{"formula": "Sb₂Te₃", "sg": "No. 166", "case": "+1.5% (10-10) biaxial strain, out-of-plane dimension fixed", "xc": "DFT (LDA)", "density of states within about 0.2 eV of the Fermi energy [states/eV per atom]": 0.285}
{"formula": "Sn₃Cu₃Ag", "sg": "No. 107", "xc": "HSE12s", "density of states within about 0.2 eV of the Fermi energy [states/eV per atom]": 0.331}
{"formula": "ReW₂SSe₅", "sg": "No. 8", "case": "(001) biaxial strain, ε = -1.5%", "xc": "mBEEF", "density of states within about 0.2 eV of the Fermi energy [states/eV per atom]": 0.395}
{"formula": "Pd₃Pt₂CoMn₂", "sg": "No. 38", "xc": "DFT-r2SCAN", "density of states within about 0.2 eV of the Fermi energy [states/eV per atom]": 0.484, "spin polarization near the Fermi level [%]": -19.59, "maximum local spin moment [Bohr magnetons]": 3.969}
{"formula": "KOsO3", "sg": "Pm-3m", "xc": "LDA (VWN)", "density of states within about 0.2 eV of the Fermi energy [states/eV per atom]": 0.578}
{"formula": "ZrVS₂Se₂", "sg": "No. 12", "xc": "rev-vdW-DF2", "density of states within about 0.2 eV of the Fermi energy [states/eV per atom]": 0.558, "spin polarization near the Fermi level [%]": 70.43, "maximum local spin moment [Bohr magnetons]": 1.032}
{"formula": "Heusler AlCo₂Ta", "case": "(001) biaxial strain, ε = +1%", "xc": "PBEsol+SOC", "density of states within about 0.2 eV of the Fermi energy [states/eV per atom]": 0.475, "maximum local spin moment [Bohr magnetons]": 0.967, "maximum absolute local orbital moment [Bohr magnetons]": 0.055, "measured": "unstrained AlCo2Ta (Fm-3m): ordered moment = 0.75 μB (for Co)"}
{"formula": "NiPd₄Fe₄", "sg": "No. 139", "xc": "optB86b-vdW", "density of states within about 0.2 eV of the Fermi energy [states/eV per atom]": 0.986, "spin polarization near the Fermi level [%]": -68.85, "maximum local spin moment [Bohr magnetons]": 2.811}
{"formula": "MnP-type IrSi", "sg": "Pnma", "case": "+1% biaxial strain in the (001) plane", "xc": "BLYP", "density of states within about 0.2 eV of the Fermi energy [states/eV per atom]": 0.465}
{"formula": "AlGaHf₆", "sg": "No. 187", "xc": "v2-sregTM", "density of states within about 0.2 eV of the Fermi energy [states/eV per atom]": 0.767}
{"formula": "AlCuAgCo", "sg": "No. 47", "case": "at the lattice parameters of PtAgCuAl", "xc": "PBEsol+SOC", "density of states within about 0.2 eV of the Fermi energy [states/eV per atom]": 0.610, "maximum local spin moment [Bohr magnetons]": 0.001}
{"formula": "SeTe", "sg": "No. 12", "xc": "HSE06+D3(BJ)", "density of states within about 0.2 eV of the Fermi energy [states/eV per atom]": 0.218, "mean magnitude of the group velocity on the Fermi surface [10⁵ m/s]": 9.418}
{"formula": "VSr₂Se₄", "sg": "No. 139", "xc": "MGGAC", "density of states within about 0.2 eV of the Fermi energy [states/eV per atom]": 0.356, "spin polarization near the Fermi level [%]": 83.01, "maximum local spin moment [Bohr magnetons]": 1.515}
{"formula": "BiTiPb₂Se₆", "sg": "No. 148", "case": "(0001) biaxial strain, ε = -2%", "xc": "DFT-HSE06", "density of states within about 0.2 eV of the Fermi energy [states/eV per atom]": 0.348}
{"formula": "L12 Pt3In", "sg": "Pm-3m", "case": "-0.8% uniaxial strain along [110]", "xc": "WC", "density of states within about 0.2 eV of the Fermi energy [states/eV per atom]": 0.763, "mean magnitude of the group velocity on the Fermi surface [10⁵ m/s]": 3.927}
{"formula": "purple gold (Al₂Au)", "case": "under uniaxial strain of +1% in the [110] direction", "xc": "DFT-r2SCAN", "density of states within about 0.2 eV of the Fermi energy [states/eV per atom]": 0.294, "mean magnitude of the group velocity on the Fermi surface [10⁵ m/s]": 11.18, "energy relative to the unstrained structure [meV atom⁻¹]": 0.554, "uniaxial stress σ (positive in tension) [GPa]": 1.075}
{"formula": "Ni₂NbZrSi₄", "sg": "No. 99", "xc": "PBEsol+SOC", "density of states within about 0.2 eV of the Fermi energy [states/eV per atom]": 0.704}
{"formula": "Ta2B", "sg": "I4/mcm", "case": "+1.5% uniaxial strain along [100]", "xc": "DFT-r2SCAN", "density of states within about 0.2 eV of the Fermi energy [states/eV per atom]": 0.440, "energy relative to the unstrained structure [meV atom⁻¹]": 4.349, "uniaxial stress σ (positive in tension) [GPa]": 6.630}
{"formula": "ZnGdSi", "sg": "No. 187", "xc": "SCAN+rVV10", "density of states within about 0.2 eV of the Fermi energy [states/eV per atom]": 0.358, "mean magnitude of the group velocity on the Fermi surface [10⁵ m/s]": 5.498, "spin polarization near the Fermi level [%]": -15.02, "maximum local spin moment [Bohr magnetons]": 6.997}
{"formula": "BiSnAu", "sg": "No. 107", "xc": "rVV10", "density of states within about 0.2 eV of the Fermi energy [states/eV per atom]": 0.437}
{"formula": "PdPtCo₂", "sg": "No. 123", "case": "under uniaxial strain of +1% in the [001] direction", "xc": "DFT-r2SCAN", "density of states within about 0.2 eV of the Fermi energy [states/eV per atom]": 0.773, "spin polarization near the Fermi level [%]": -62.18, "maximum local spin moment [Bohr magnetons]": 2.166, "orbital moment m_orb of the most strongly magnetic element [Bohr magnetons]": 0.102, "uniaxial stress σ (positive in tension) [GPa]": 2.039}
{"formula": "AgPd₄", "sg": "No. 166", "xc": "vdW-DF3-opt1", "density of states within about 0.2 eV of the Fermi energy [states/eV per atom]": 1.673}
{"formula": "Ga₃Zn", "sg": "No. 123", "xc": "DFT-PBEsol", "density of states within about 0.2 eV of the Fermi energy [states/eV per atom]": 0.395, "mean magnitude of the group velocity on the Fermi surface [10⁵ m/s]": 11.95}
{"formula": "CdNiAu₄", "sg": "No. 123", "xc": "PBEsol+SOC", "density of states within about 0.2 eV of the Fermi energy [states/eV per atom]": 0.424}
{"formula": "Ni₄Co₃", "sg": "No. 139", "xc": "DFT-r2SCAN", "density of states within about 0.2 eV of the Fermi energy [states/eV per atom]": 0.891, "spin polarization near the Fermi level [%]": -71.68, "maximum local spin moment [Bohr magnetons]": 1.912}
{"formula": "VReS4", "sg": "Cm", "case": "at 4 GPa", "xc": "r²SCAN+rVV10", "density of states within about 0.2 eV of the Fermi energy [states/eV per atom]": 0.353}
{"formula": "Nb2Mo3", "sg": "R-3m", "xc": "DFT-r2SCAN", "density of states within about 0.2 eV of the Fermi energy [states/eV per atom]": 0.526}
{"formula": "Mn₄WHf", "sg": "No. 216", "case": "under uniaxial strain of +1.5% in the [111] direction", "xc": "DFT-PBEsol", "remark": "doubtful: the average over energy may be far from the value at the Fermi level itself, and can even change the other way", "density of states within about 0.2 eV of the Fermi energy [states/eV per atom]": 1.616}
{"formula": "IrMnZr", "sg": "No. 74", "case": "(001) biaxial strain, ε = +1.5%", "xc": "DFT-r2SCAN", "density of states within about 0.2 eV of the Fermi energy [states/eV per atom]": 0.840, "maximum local spin moment [Bohr magnetons]": 3.100}
{"formula": "Au₂USi₂", "sg": "No. 129", "xc": "BEEF-vdW", "remark": "not the ground state", "density of states within about 0.2 eV of the Fermi energy [states/eV per atom]": 1.245, "spin polarization near the Fermi level [%]": 73.22, "maximum local spin moment [Bohr magnetons]": 2.612, "measured": "Au2USi2 (I4/mmm): ordered moment = 0.9 μB (for U, give or take 0.1, in an up-up-down pattern of equal moments, at 2 K, by neutron diffraction and magnetisation, on a single crystal)"}
{"formula": "CoMn₄Ta₅", "sg": "No. 123", "xc": "DFT-PBEsol", "density of states within about 0.2 eV of the Fermi energy [states/eV per atom]": 0.411, "spin polarization near the Fermi level [%]": 16.54, "Hill shear modulus [GPa]": 101.7, "polycrystalline Young's modulus (Hill) [GPa]": 268.7, "elastic constant C11 [GPa]": 449.3, "elastic constant C12 [GPa]": 147.0}
{"formula": "Pt₅Pd₃Cr₂", "sg": "No. 6", "case": "collinear AFM, moments changing sign from one (001) plane to the next", "xc": "DFT-HSE06", "density of states within about 0.2 eV of the Fermi energy [states/eV per atom]": 0.684, "spin polarization near the Fermi level [%]": -0.59, "maximum local spin moment [Bohr magnetons]": 3.607, "energy relative to the FM-initialized state [meV per Cr atom]": -63.18}